Calculated properties

Calculations on the (101) surface of Rh2Pt3 (space group I4/mmm) (8.1 Å film) with HSE03 yield a near-Fermi-level density of states (DOS, window half-width ≈ 0.2 eV) of 1.240 states/eV per atom. With HSE06 hybrid DFT, we obtain for the point defect V<sub>Zn</sub><sup>0</sup> in rhombohedral Zn<sub>3</sub>Ga<sub>2</sub>Se<sub>6</sub> (space group R3) (periodic cell with 44 atoms) a calculated maximum bandgap in the neighbourhood of the Fermi energy of 1.585 eV and a calculated HOMO-LUMO gap of 1.585 eV. With r2SCAN meta-GGA, we obtain for the point defect Ga<sub>Au</sub> in tetragonal CrPt<sub>6</sub>Au (space group P4/mmm) (1 in every 4 substituted) a lattice constant a of 3.916 angstrom, a cell parameter along the c axis of 7.920 angstrom, a mean distance between the dopant and its 12 nearest neighbours of 2.781 angstrom and a change in average atomic volume of -0.627 %. Calculations on a (110)-oriented orthorhombic Ca<sub>2</sub>LaRh surface (space group Cmcm) (film thickness 3.7 Å) with GGA-PBEsol yield a near-Fermi-level density of states (DOS, window half-width ≈ 0.2 eV) of 0.961 states/eV per atom. Calculations on a (110)-oriented tetragonal Fe<sub>5</sub>Co<sub>3</sub>PtNi surface (space group P4mm) (film thickness 3.8 Å) with HSEsol yield a near-Fermi-level density of states (DOS, window half-width ≈ 0.2 eV) of 0.236 states/eV per atom, a degree of spin polarisation around E<sub>F</sub> of -10.13 % and a maximum site-projected spin moment of 3.496 Bohr magnetons. With HSE06 hybrid DFT, we obtain for monoclinic WMo<sub>3</sub>Se<sub>5</sub>Te<sub>3</sub> (space group Pm) a calculated maximum bandgap in the neighbourhood of the Fermi energy of 1.258 eV and a calculated HOMO-LUMO gap of 1.258 eV. Calculations on the point defect Al<sub>Y</sub><sup>0</sup> in tetragonal Y<sub>2</sub>Cu<sub>4</sub>GaAl<sub>3</sub> (space group P-4m2) (periodic cell with 30 atoms) with GGA-PBEsol yield a near-Fermi-level density of states (DOS, window half-width ≈ 0.4 eV) of 0.442 states/eV per atom. With GGA-PBEsol, we obtain for a (100)-oriented tetragonal Al<sub>2</sub>BP<sub>2</sub>As surface (space group I-4m2) (film thickness 9.1 Å) a surface formation energy of 0.83 J m⁻². With HISS, we obtain for a neutral Mn vacancy in CaMn4Al8 (space group I4/mmm) (26-atom cell) a near-Fermi-level density of states (DOS, window half-width ≈ 0.4 eV) of 0.316 states/eV per atom, a degree of spin polarisation around E<sub>F</sub> of -27.32 %, a net spin magnetisation per cell of 22.39 Bohr magnetons and a maximum site-projected spin moment of 3.614 Bohr magnetons. With r2SCAN meta-GGA, we obtain for the point defect Ti<sub>Ta</sub> in tetragonal TaIrCoAl (space group P4mm) (1 in every 8 substituted) a near-Fermi-level density of states (DOS, window half-width ≈ 0.4 eV) of 0.605 states/eV per atom. Calculations on N substituting for O (site 3 of 4) in YScTi2O7 (space group C2) (14.3% N) with r2SCAN meta-GGA (remark: doubtful) yield a maximum site-projected spin moment of 0.566 Bohr magnetons. Calculations on a (010)-oriented orthorhombic Sc<sub>6</sub>Zn<sub>5</sub>Si surface (space group Cmmm) (film thickness 21.0 Å) with PET-OMAD-S (machine-learned potential) yield a surface formation energy of 1.38 J m⁻². Calculations on a (001)-oriented monoclinic YRuO<sub>4</sub> surface (space group P2<sub>1</sub>/c) (film thickness 7.2 Å) with PBEsol+DMFT yield a largest lasting magnetic moment of any d shell in the paramagnetic regime of 0.600 Bohr magnetons and a largest instantaneous d-shell magnetic moment of 1.823 Bohr magnetons. Calculations on the point defect Bi<sub>As</sub> in tetragonal BaNbNiAs<sub>2</sub> (space group I-4m2) (1 in every 10 substituted) with optPBE-vdW yield a near-Fermi-level density of states (DOS, window half-width ≈ 0.4 eV) of 0.720 states/eV per atom. Calculations on a (101)-oriented tetragonal Sc<sub>3</sub>Pt<sub>2</sub>In surface (space group P4/mmm) (film thickness 9.4 Å) with r²SCAN+SOC yield an electron work function of 3.84 eV. Calculations on TaTe2 (space group P-6m2) with HSE06+D3(BJ) yield a calculated electronic band gap of 0.00 eV. Experiment gives TaTe2 (C2/m) a band gap of 0 eV (metallic, no gap). With r²SCAN+rVV10, we obtain for tetragonal Pb<sub>4</sub>SSe<sub>2</sub>Te (space group P4/mmm) an effective mass of electrons of 0.14 m₀. Calculations on trigonal Ba<sub>3</sub>Zr<sub>2</sub>TaO<sub>9</sub> (space group P-3m1) with GGA-PBEsol yield a near-Fermi-level density of states (DOS, window half-width ≈ 0.4 eV) of 0.181 states/eV per atom. Calculations on P substituting for C (next to 3 Ta and 3 V) in TaNbVC2 (space group R3m) (1 in 14) with GGA-PBEsol yield a near-Fermi-level density of states (DOS, window half-width ≈ 0.4 eV) of 0.469 states/eV per atom. With r2SCAN meta-GGA, we obtain for monoclinic TiNbCN (space group C2/m) a closest atom–atom distance of 2.103 angstrom. With GGA-PBEsol, we obtain for the point defect Zn<sub>In</sub> in hexagonal Sc<sub>3</sub>Pd<sub>2</sub>In<sub>3</sub> (space group P-62m) (1 in every 9 substituted) a substitution energy of 0.47 eV. Calculations on a neutral O interstitial in Ga3AlP2As2 (space group Amm2) (32-atom cell) with r2SCAN meta-GGA yield a greatest distance moved by any host atom of 0.445 angstrom. Calculations on the point defect S<sub>O</sub> in orthorhombic Ca<sub>3</sub>SiO (space group Imma) (12.5% S-doped) with B3LYP yield a calculated maximum bandgap in the neighbourhood of the Fermi energy of 1.329 eV and a calculated HOMO-LUMO gap of 1.329 eV. In the lab, undoped Ca3SiO (Imma) shows a band gap of 0.87 eV (powder, diffuse reflectance). Calculations on Cs2BaI4 (space group C2/m) with GGA-PBEsol (remark: without LO-TO splitting) yield a highest optical phonon frequency at Γ of 106 cm-1. With r²SCAN+SOC, we obtain for a (100)-oriented tetragonal PtPb<sub>2</sub> surface (space group I4/mcm) (film thickness 7.0 Å) (remark: doubtful) a near-Fermi-level density of states (DOS, window half-width ≈ 0.2 eV) of 0.428 states/eV per atom. Calculations on orthorhombic Ca<sub>3</sub>Au<sub>6</sub>Si<sub>2</sub>Ge<sub>4</sub> (space group Fmm2) with GGA-PBEsol yield a theoretical density of 9.269 g/cm³, a mean distance to the closest neighbouring atom of 2.621 angstrom, a lattice constant a of 6.229 angstrom, a lattice constant b of 18.58 angstrom, a cell parameter along the c axis of 10.21 angstrom and a mean interatomic distance between germanium and its 5 nearest neighbouring atoms of 2.575 angstrom. With r2SCAN meta-GGA, we obtain for the point defect Hg<sub>Al</sub> in Nb<sub>2</sub>AlC MAX phase (space group P6<sub>3</sub>/mmc) (1 in every 8 substituted) a near-Fermi-level density of states (DOS, window half-width ≈ 0.4 eV) of 0.371 states/eV per atom. Calculations on YbAgBi (space group P63mc) with r2SCAN meta-GGA (remark: doubtful) yield a lattice constant a of 4.839 angstrom. In experiments on it, a = 4.806, c = 7.776 Å (powder XRD). Calculations on a (10-10)-oriented rhombohedral La<sub>2</sub>Sc surface (space group R32) (film thickness 3.6 Å) with DFT-LDA (remark: doubtful: it includes the strain energy of another functional's geometry) yield a surface formation energy of 1.11 J m⁻². With r2SCAN meta-GGA, we obtain for In3GaBP2As3 (space group C2) a V/N of 22.8 Å³ per atom. With r²SCAN+SOC, we obtain for the point defect Pd<sub>Mo</sub><sup>0</sup> in cubic Hf<sub>2</sub>MoPd (space group Fm-3m) (periodic cell with 32 atoms) a near-Fermi-level density of states (DOS, window half-width ≈ 0.4 eV) of 0.583 states/eV per atom. With r2SCAN meta-GGA, we obtain for Li2FeAlO4 (space group Pmn21) a maximum site-projected spin moment of 4.029 Bohr magnetons.